Computed values

Calculations on ZnCu₂GeSe₄ (No. 82) with HSE06 hybrid DFT yield a computed bandgap energy of 1.2 eV. Measurements on it find a band gap of 1.38 eV (powder, diffuse reflectance).